At the r2SCAN+D4 level, hexagonal molybdenum dioxide (No. 194) (temperature: 300) shows a max. principal κ<sub>L</sub> (300 K, BTE, r2SCAN) of 213.30 W/(m K), a Tr(κ<sub>L</sub>)/3 of the isotopically pure material at 300 K (BTE, r2SCAN functional) of 168.86 W/(m K), a τ<sub>4ph</sub>⁻¹/τ<sub>tot</sub>⁻¹ for heat-carrying modes (r2SCAN-BTE, T = 300 K) of 1.5 %, a phonon mean-free-path at a normalised accumulated thermal conductivity of 0.5 at 300 K (Peierls–Boltzmann equation, r²SCAN) of 191.3 nm, a κ<sub>L</sub> along a at 300 K (BTE, r2SCAN) of 213.30 W/(m K) and a b-axis lattice thermal conductivity at 300 K from the Boltzmann transport equation with r2SCAN of 213.30 W/(m K).
At the r2SCAN+rVV10 level, orthorhombic SnIn<sub>2</sub>ZnP<sub>4</sub> (No. 31) (temperature: 300) shows a max. principal κ<sub>L</sub> (300 K, BTE, r2SCAN) of 38.94 W/(m K), a Tr(κ<sub>L</sub>)/3 of the isotopically pure material at 300 K (BTE, r2SCAN functional) of 38.99 W/(m K), a τ<sub>4ph</sub>⁻¹/τ<sub>tot</sub>⁻¹ for heat-carrying modes (r2SCAN-BTE, T = 300 K) of 21.6 %, a phonon mean-free-path at a normalised accumulated thermal conductivity of 0.5 at 300 K (Peierls–Boltzmann equation, r²SCAN) of 517.6 nm, a κ<sub>L</sub> along a at 300 K (BTE, r2SCAN) of 37.64 W/(m K) and a b-axis lattice thermal conductivity at 300 K from the Boltzmann transport equation with r2SCAN of 38.94 W/(m K).
At the r2SCAN level, orthorhombic TiYSbO<sub>6</sub> (No. 33) (temperature: 300) shows a max. principal κ<sub>L</sub> (300 K, BTE, r2SCAN) of 9.78 W/(m K), a Tr(κ<sub>L</sub>)/3 of the isotopically pure material at 300 K (BTE, r2SCAN functional) of 8.42 W/(m K), a τ<sub>4ph</sub>⁻¹/τ<sub>tot</sub>⁻¹ for heat-carrying modes (r2SCAN-BTE, T = 300 K) of 2.1 %, a phonon mean-free-path at a normalised accumulated thermal conductivity of 0.5 at 300 K (Peierls–Boltzmann equation, r²SCAN) of 53.4 nm, a κ<sub>L</sub> along a at 300 K (BTE, r2SCAN) of 6.76 W/(m K) and a b-axis lattice thermal conductivity at 300 K from the Boltzmann transport equation with r2SCAN of 8.53 W/(m K).
According to r2SCAN, cubic Be<sub>3</sub>MgSe<sub>4</sub> (No. 215) (temperature: 300) has a max. principal κ<sub>L</sub> (300 K, BTE, r2SCAN) of 28.86 W/(m K), a Tr(κ<sub>L</sub>)/3 of the isotopically pure material at 300 K (BTE, r2SCAN functional) of 32.70 W/(m K), a τ<sub>4ph</sub>⁻¹/τ<sub>tot</sub>⁻¹ for heat-carrying modes (r2SCAN-BTE, T = 300 K) of 6.7 %, a phonon mean-free-path at a normalised accumulated thermal conductivity of 0.5 at 300 K (Peierls–Boltzmann equation, r²SCAN) of 167.2 nm, a κ<sub>L</sub> along a at 300 K (BTE, r2SCAN) of 28.86 W/(m K) and a b-axis lattice thermal conductivity at 300 K from the Boltzmann transport equation with r2SCAN of 28.86 W/(m K).
According to r2SCAN+rVV10, SnGeTe2 (R3m) (temperature: 300) has a max. principal κ<sub>L</sub> (300 K, BTE, r2SCAN) of 4.60 W/(m K), a Tr(κ<sub>L</sub>)/3 of the isotopically pure material at 300 K (BTE, r2SCAN functional) of 3.32 W/(m K), a τ<sub>4ph</sub>⁻¹/τ<sub>tot</sub>⁻¹ for heat-carrying modes (r2SCAN-BTE, T = 300 K) of 9.1 %, a phonon mean-free-path at a normalised accumulated thermal conductivity of 0.5 at 300 K (Peierls–Boltzmann equation, r²SCAN) of 33.5 nm, a κ<sub>L</sub> along a at 300 K (BTE, r2SCAN) of 4.60 W/(m K) and a b-axis lattice thermal conductivity at 300 K from the Boltzmann transport equation with r2SCAN of 4.60 W/(m K).
Measurements on RuS2 (Pa-3) find a thermal conductivity of 20 W/(m K) (polycrystal, 300 K). At the r2SCAN level, laurite (ruthenium disulfide) (temperature: 300) shows a max. principal κ<sub>L</sub> (300 K, BTE, r2SCAN) of 29.22 W/(m K), a Tr(κ<sub>L</sub>)/3 of the isotopically pure material at 300 K (BTE, r2SCAN functional) of 31.66 W/(m K), a τ<sub>4ph</sub>⁻¹/τ<sub>tot</sub>⁻¹ for heat-carrying modes (r2SCAN-BTE, T = 300 K) of 2.0 %, a phonon mean-free-path at a normalised accumulated thermal conductivity of 0.5 at 300 K (Peierls–Boltzmann equation, r²SCAN) of 102.4 nm, a κ<sub>L</sub> along a at 300 K (BTE, r2SCAN) of 29.22 W/(m K) and a b-axis lattice thermal conductivity at 300 K from the Boltzmann transport equation with r2SCAN of 29.22 W/(m K).
In the lab, Bi2Mg2Ca (P-3m1) shows a thermal conductivity of 2.91 W/(m K) (polycrystal, 295 K, less the electrons' part, measured total less Wiedemann-Franz electronic part). According to r2SCAN, trigonal Bi<sub>2</sub>Mg<sub>2</sub>Ca (No. 164) (temperature: 300, grain: 50) has a max. principal κ<sub>L</sub> (300 K, BTE, r2SCAN) of 4.86 W/(m K), a Tr(κ<sub>L</sub>)/3 of the isotopically pure material at 300 K (BTE, r2SCAN functional) of 4.76 W/(m K), a τ<sub>4ph</sub>⁻¹/τ<sub>tot</sub>⁻¹ for heat-carrying modes (r2SCAN-BTE, T = 300 K) of 11.2 %, a phonon mean-free-path at a normalised accumulated thermal conductivity of 0.5 at 300 K (Peierls–Boltzmann equation, r²SCAN) of 62.8 nm, a κ<sub>L</sub> along a at 300 K (BTE, r2SCAN) of 4.67 W/(m K) and a b-axis lattice thermal conductivity at 300 K from the Boltzmann transport equation with r2SCAN of 4.67 W/(m K).
At the r2SCAN level, Tm3Lu5O12 (R-3) (temperature: 300) shows a max. principal κ<sub>L</sub> (300 K, BTE, r2SCAN) of 13.69 W/(m K), a Tr(κ<sub>L</sub>)/3 of the isotopically pure material at 300 K (BTE, r2SCAN functional) of 13.28 W/(m K), a τ<sub>4ph</sub>⁻¹/τ<sub>tot</sub>⁻¹ for heat-carrying modes (r2SCAN-BTE, T = 300 K) of 2.6 %, a phonon mean-free-path at a normalised accumulated thermal conductivity of 0.5 at 300 K (Peierls–Boltzmann equation, r²SCAN) of 127.5 nm, a κ<sub>L</sub> along a at 300 K (BTE, r2SCAN) of 13.07 W/(m K) and a b-axis lattice thermal conductivity at 300 K from the Boltzmann transport equation with r2SCAN of 13.07 W/(m K).
According to r2SCAN, monoclinic BeSiPON<sub>3</sub> (No. 11) (temperature: 300, grain: 20) has a max. principal κ<sub>L</sub> (300 K, BTE, r2SCAN) of 221.10 W/(m K), a Tr(κ<sub>L</sub>)/3 of the isotopically pure material at 300 K (BTE, r2SCAN functional) of 127.62 W/(m K), a τ<sub>4ph</sub>⁻¹/τ<sub>tot</sub>⁻¹ for heat-carrying modes (r2SCAN-BTE, T = 300 K) of 2.4 %, a phonon mean-free-path at a normalised accumulated thermal conductivity of 0.5 at 300 K (Peierls–Boltzmann equation, r²SCAN) of 147.8 nm, a κ<sub>L</sub> along a at 300 K (BTE, r2SCAN) of 85.63 W/(m K) and a b-axis lattice thermal conductivity at 300 K from the Boltzmann transport equation with r2SCAN of 221.10 W/(m K).
According to r2SCAN, rhombohedral Ga<sub>2</sub>GeAs<sub>2</sub> (No. 160) (temperature: 300) has a max. principal κ<sub>L</sub> (300 K, BTE, r2SCAN) of 39.92 W/(m K), a Tr(κ<sub>L</sub>)/3 of the isotopically pure material at 300 K (BTE, r2SCAN functional) of 38.82 W/(m K), a τ<sub>4ph</sub>⁻¹/τ<sub>tot</sub>⁻¹ for heat-carrying modes (r2SCAN-BTE, T = 300 K) of 9.7 %, a phonon mean-free-path at a normalised accumulated thermal conductivity of 0.5 at 300 K (Peierls–Boltzmann equation, r²SCAN) of 162.3 nm, a κ<sub>L</sub> along a at 300 K (BTE, r2SCAN) of 39.92 W/(m K) and a b-axis lattice thermal conductivity at 300 K from the Boltzmann transport equation with r2SCAN of 39.92 W/(m K).
At the r2SCAN level, cubic strontium manganite (temperature: 300) (remark: without scattering by spins) shows a max. principal κ<sub>L</sub> (300 K, BTE, r2SCAN) of 9.84 W/(m K), a Tr(κ<sub>L</sub>)/3 of the isotopically pure material at 300 K (BTE, r2SCAN functional) of 9.86 W/(m K), a κ<sub>L</sub> along a at 300 K (BTE, r2SCAN) of 9.84 W/(m K), a b-axis lattice thermal conductivity at 300 K from the Boltzmann transport equation with r2SCAN of 9.84 W/(m K) and a c-axis phonon thermal conductivity κ<sub>ph</sub> at T = 300 K (Boltzmann transport equation, r²SCAN meta-GGA) of 9.84 W/(m K).
According to r2SCAN+rVV10, monoclinic RuFe<sub>3</sub>S<sub>8</sub> (No. 10) (temperature: 300) has a max. principal κ<sub>L</sub> (300 K, BTE, r2SCAN) of 40.34 W/(m K), a Tr(κ<sub>L</sub>)/3 of the isotopically pure material at 300 K (BTE, r2SCAN functional) of 40.30 W/(m K), a τ<sub>4ph</sub>⁻¹/τ<sub>tot</sub>⁻¹ for heat-carrying modes (r2SCAN-BTE, T = 300 K) of 4.0 %, a phonon mean-free-path at a normalised accumulated thermal conductivity of 0.5 at 300 K (Peierls–Boltzmann equation, r²SCAN) of 61.3 nm, a κ<sub>L</sub> along a at 300 K (BTE, r2SCAN) of 34.13 W/(m K) and a b-axis lattice thermal conductivity at 300 K from the Boltzmann transport equation with r2SCAN of 40.34 W/(m K).